DFT results

lanthanum orthoferrite (LaFeO3) (R-3c), parallel spin configuration; PBEsol; volume per atom: 11 Å³ per atom; vs expt.: LaFeO3 (Pnma): volume 12.14 Å³/atom (275 K, diffraction)
neptunium rhodium germanide NpRh2Ge2 (I4/mmm), ε_biax = +1.5% in the (110) plane; PBEsol; volume per atom: 17 Å³ per atom
Ti-Co-Pd compound TiCo3Pd5 (Imm2); r²SCAN; magnetic moment per atom: 0.7 μB per atom
C2N4O4S3 (C2/c), ε_biax = -1% in the (001) plane; DD-r2SCANH; calculated Eg: 4.0 eV
SnTa2Te5Se (Cm); optB86b-vdW (remark: doubtful: it includes the strain energy of another functional's geometry); enthalpy of formation: -0.3 eV per atom
MoV3S6Se2 (C2/m); PET-MAD-S 1.6 (machine-learned potential); lowest q = 0 optical phonon frequency ν_opt (minus sign if imaginary): 81.22 cm-1
silver cadmium gallium selenide AgCd2GaSe4 (Cm), ε_biax = +1% in the (010) plane; SevenNet-0+D3(BJ) (machine-learned potential); volume per atom: 27 Å³ per atom
CH3Cl (P2_1/c); rVV10 (remark: doubtful); volume per atom: 12 Å³ per atom